Calculated properties

anti-CdI2-type dititanium monoxide, +1% uniaxial strain parallel to [0001] by revTPSS -> theoretical band gap 0.0 eV
Sc5RhPt4 [P4/mmm] by DFT-r2SCAN -> volume 18 Å³/atom
V5Rh6Ni [Immm], -1% uniaxial strain parallel to [100] by PET-MAD-S 1.6 (machine-learned potential) -> volume 13 Å³/atom
Nb2TaVSi4Sb4 [I4mm] by PET-OMat-S (machine-learned potential) -> formation energy -0.3 eV/atom
Mg2AlSbN4 [Pmn21] by DFT-PBEsol -> hole mass (harmonic mean over directions) 1.395 m_e
TiNbW2Al12 [Pmmm] by DFT-r2SCAN -> volume 15 Å³/atom
Cs2NaZnF6 [Fm-3m], -1% biaxial strain in the (111) plane by DFT-PBEsol (remark: doubtful: the average over energy may be far from the value at the Fermi level itself, and can even change the other way) -> density of states within about 0.2 eV of the Fermi level 0.949 states/eV per atom
wolframite-type nickel(II) molybdate by optB88-vdW -> largest spin moment on one atom 1.492 μB; vs experimental value: NiMoO4 (C2/m): ordered moment = 1.45 μB (for Ni, 1.5 K, neutron powder diffraction)
Y2MnS4 [Fd-3m] by DFT-HSE06 -> largest spin moment on one atom 4.295 μB
LiH3O2 [C2/m], +0.75% equibiaxial strain in (001) by DFT (LDA) -> mean electron effective mass 0.53 m_e
Cu4HfZrSe6 [Pm] by HSE06+D3(BJ) -> theoretical smallest direct gap 1.143 eV
K2PuCl6 [C2/m] by DFT-PBEsol -> volume 30 Å³/atom; vs experimental value: volume = 31.14 Å³/atom (diffraction)
In6PSb5 [Pmm2] by vdW-DF (remark: doubtful: it includes the strain energy of another functional's geometry) -> formation energy -0.1 eV/atom
Ir5CoAl4 [P4/mmm] by SOGGA11 -> theoretical band gap 0.0 eV
Zr2FeIr [P4/mmm] by DFT-PBEsol -> elastic constant C12 139.0 GPa, elastic constant C13 156.6 GPa, elastic constant C33 245.4 GPa, elastic constant C44 59.77 GPa, largest spin moment on one atom 1.189 μB, orbital moment of the most magnetic element 0.019 μB
NbCo2Pt [Fm-3m] by PET-OMat-S (machine-learned potential) -> lowest optical phonon at the zone centre (negative if imaginary) 127.3 cm⁻¹
Hg2SSe [I41/amd] by MACE-MPA-0 (machine-learned potential) -> bulk modulus 60 GPa
Sr3HfGeO7 [I4mm] by DFT-PBEsol -> mean electron effective mass 0.52 m_e
LiPt4Ni2Pd2 [Imm2] by DFT-PBEsol -> formation energy -0.1 eV/atom
HfPtO4 [I41md] by DFT-PBEsol -> theoretical smallest direct gap 1.079 eV
cadmium dichloride, 2D slab by r2SCAN+D3(BJ) -> formation energy -1.4 eV/atom
FePt2Rh [I-4m2] by PBEsol+DMFT -> largest lasting moment of a d shell in the paramagnet 2.630 μB, largest instantaneous moment of a d shell 2.853 μB
La2NiLiSn4 [Amm2] by DFT-r2SCAN -> volume 24 Å³/atom
Sn4GeS4Se6 [P3m1], +3.6% [0001] uniaxial strain, lateral dimensions fixed by r2SCAN+D3(BJ) -> theoretical band gap 0.2 eV
naphthalene (C10H8), P = 0.5 GPa by HSE06+D3 -> volume 9 Å³/atom; vs experimental value: C10H8 (P21/c) at ambient pressure: volume = 9.50 Å³/atom (80 K, diffraction)
Pb2AlTaO6 [P4/mmm], P4/mmm configuration, 33% heteroatomic pairs by HLE16 -> theoretical band gap 1.5 eV
In4B3N2As5 [R3m] by DFT-r2SCAN -> formation energy 0.2 eV/atom
Cu3SbS4 [P-43m] by WC -> density of states within about 0.2 eV of the Fermi level 0.233 states/eV per atom
CdTeMoO6 [P-421m], +3% uniaxial strain parallel to [110] by rVV10 -> volume 15 Å³/atom; vs experimental value: unstrained CdTeMoO6 (P-421m): volume = 14.05 Å³/atom (diffraction)
MgHgMn2Te4 [R3m] by PBE0 (remark: not the ground state) -> theoretical band gap 1.8 eV
AuCuHgSnTe4 [I-4] by DFT-r2SCAN -> volume 32 Å³/atom
Na2UO3 [C2/m] by DFT-PBEsol -> volume 14 Å³/atom